trigonal Ca2VO3 (space group P-3m1) / r²SCAN+U / shear modulus: 93 GPa / Young's modulus: 227 GPa
trigonal Al4V2O9 (space group P-3c1) / r²SCAN, with a whole hole / cross-section at the first peak of the O K edge with a whole hole: 0.588 Mb / first peak of the O K edge with a whole hole: 533.78 eV / first inflection of the O K edge with a whole hole: 532.4 eV / tallest peak of the O K edge with a whole hole: 537.8 eV
monoclinic Ti2VO5 (space group C2/c) / HSE06, on the structure from r²SCAN+U, of the electrons alone, at long wavelengths / refractive index in HSE06: 2.890 / birefringence in HSE06: 0.713
orthorhombic Mn5Co6Al (110) surface (space group Cmmm) / r2SCAN meta-GGA / surface energy: 2.40 J/m2
rhombohedral Sc2SbI2 (space group R-3m) / r²SCAN+D4 / bulk modulus: 25 GPa
pilsenite (Bi4Te3), (10-14) facet / DFT-LDA / work function: 4.48 eV
hexagonal Ho4PbC3 (space group P63/mmc) / r²SCAN, with independent particles / film's extinction coefficient k at 193 nm: 1.19 / film's refractive index n at 193 nm: 1.62
rhombohedral Ca3Ag2Al7 (space group R-3m) / Meep, on r²SCAN / contrast of the mask's dense lines: 93.6 % / mask's difference in best focus between two pitches: 17.5 nm
ZrGeO4 (space group I41/a), temperature: 300 / HSE06 hybrid DFT / lattice thermal conductivity along c at 300 K by the Boltzmann equation in HSE06: 9.23 W/(m K)
BaMg2Se3 (space group Immm) / r²SCAN+rVV10 / shear modulus: 28 GPa / Young's modulus: 71 GPa
trigonal calcium iodide (CaI2) (space group P-3m1) / rev-vdW-DF2 / volume: 39.9 Å³/atom
hexagonal cobalt(II) telluride (CoTe) (space group P63/mmc) / r²SCAN+rVV10 / share of sunlight that a flat surface absorbs: 48 % / transmittance of daylight through a film 200 nm thick: 0.00 % / plasmonic quality −ε1/ε2 at 555 nm: 0.00 / reflectance at 555 nm: 49 %
calcite-type scandium borate (space group R-3c), temperature: 300 / HSE06 hybrid DFT / lattice thermal conductivity in its best direction at 300 K by the Boltzmann equation in HSE06: 18.81 W/(m K) / mean lattice thermal conductivity with one isotope of each element at 300 K by the Boltzmann equation in HSE06: 18.66 W/(m K) / share of the heat-carrying phonons' scattering that is by four-phonon collisions at 300 K by the Boltzmann equation in HSE06: 4.7 % / free path beyond which half of the heat is carried at 300 K by the Boltzmann equation in HSE06: 31.9 nm / lattice thermal conductivity along a at 300 K by the Boltzmann equation in HSE06: 18.81 W/(m K) / lattice thermal conductivity along b at 300 K by the Boltzmann equation in HSE06: 18.81 W/(m K); vs expt.: thermal conductivity 23 W/(m K) (along c, 300 K, absolute steady-state longitudinal heat flow)
ScIn2Cl5 (space group C2/c) / r²SCAN+rVV10 / density-of-states mass of the electrons: 3.43 mₑ / density-of-states mass of the holes: 3.28 mₑ / electrons' least distance to the next band, among the states near their edge: 0.07 eV / electron mass in the lightest direction: 1.25 mₑ / electron mass in the heaviest direction: 18.19 mₑ / distance from the electrons' edge to the other spin's: 0.00 eV
hexagonal Sc4SbTe3 (20-21) surface (space group P63/mmc) / r²SCAN+rVV10 / surface energy: 0.89 J/m2
orthorhombic Mg2VN3 (space group Cmc21) / HSE06 with spin-orbit coupling, on the junction's k-mesh / calculated band gap of the junction's crystal, with spin-orbit coupling: 3.05 eV